hcp Zn [P63/mmc], +2.25% biaxial strain in the (11-20) plane by DFT-PBEsol => strain along the (11$\bar{2}$0) plane normal -0.844 %
monoclinic NbSbO$_5$ [Cc, No. 9], -0.8% biaxial strain in the (001) plane by DFT-PBE => lattice parameter a 12.98 angstrom, unit-cell edge length b 4.843 angstrom, c-axis lattice parameter 5.540 angstrom, D$_{calc}$ 5.769 g/cc, average nearest-neighbour interatomic distance 1.923 angstrom, minimum first-shell coordination distance d$_{min}$ of Sb 1.946 angstrom
FeAl [Pm-3m], +1.2% biaxial strain in the (001) plane by DFT-PBE => lowest zone-center optical phonon frequency (negative if imaginary) 336.2 1/cm
orthorhombic Sm$_3$FeO$_6$ [Cmc2$_1$, No. 36] by PBE+U (remark: 4f levels left out) => computed lowest unoccupied minus highest occupied band energy on the Brillouin-zone sampling grid (can exceed the band gap, 0 if smaller than 0.1 eV) 2.90 eV
hexagonal BSb [P6$_3$/mmc, No. 194], at 3 GPa by rev-vdW-DF2 => bulk modulus 69 GPa
rhombohedral K$_2$LiOs$_2$O$_6$ [R$\bar{3}$, No. 148] by DFT-PBE => E$_f$ -1.3 eV per atom
hexagonal MoWS$_2$Se$_2$ [P$\bar{6}$m2, No. 187] by rSCAN => computed bandgap 0.6 eV [experimental value: MoWS2Se2 (alloy, P63/mmc): optical gap = 1.74 eV (nanostructure, UV-Vis absorbance)]
monoclinic PdRuSi$_2$ [P2$_1$/m, No. 11] by DFT-PBE => D$_{calc}$ 7.675 g/cc, average nearest-neighbour interatomic distance 2.436 angstrom, lattice parameter a 5.655 angstrom, unit-cell edge length b 3.118 angstrom, c-axis lattice parameter 6.471 angstrom, ∠(a, c) of the conventional cell 90.48 degrees
monoclinic Sn$_2$Ge$_2$SSe$_3$ [Pm, No. 6], +2.4% biaxial strain in the (001) plane by rev-vdW-DF2 => hole effective mass m$_h$* harmonically averaged over directions 0.295 m_e, E$_{strained}$ − E$_{unstrained}$ 6.298 meV atom⁻¹, mean in-plane stress (negative in compression) 1.653 GPa
orthorhombic In$_2$ClBr [Amm2, No. 38] by DFT-PBE => mean atomic volume 32 Å3/atom
cubic Cs$_2$TiCl$_6$ [Fm$\bar{3}$m, No. 225], at 1.5 GPa by DFT-PBE => electron effective mass m* 2.80 m_e
IrAsI, two-dimensional crystal by DFT-PBEsol => near-Fermi-level density of states (DOS, window half-width ≈ 0.2 eV) 0.847 states/eV per atom
trigonal Mg$_2$ZnO$_3$ [P$\bar{3}$m1, No. 164], +3% uniaxial strain along [0001], other dimensions held by HSE06@PBE => computed E$_g$ (direct) 4.472 eV
tetragonal Ti$_2$CO$_2$ [I$\bar{4}$m2, No. 119] by DFT-PBE (remark: without LO-TO splitting) => top zone-centre optical mode 727 1/cm
monoclinic CuZr [Cm, No. 8], +2.4% biaxial strain in the (100) plane by EAM (force field) (remark: doubtful: it relaxed to a cell whose proportions differ from the given one's by over 8%) => E$_{strained}$ − E$_{unstrained}$ 10.40 meV atom⁻¹, mean in-plane stress (negative in compression) 3.905 GPa
Sc2TaBiN4 [P-6m2], -1.5% uniaxial strain along [1-100] by DFT-PBE => near-Fermi-level density of states (DOS, window half-width ≈ 0.2 eV) 0.280 states/eV per atom, E$_{strained}$ − E$_{unstrained}$ 2.813 meV atom⁻¹, uniaxial normal stress (compression negative) -4.861 GPa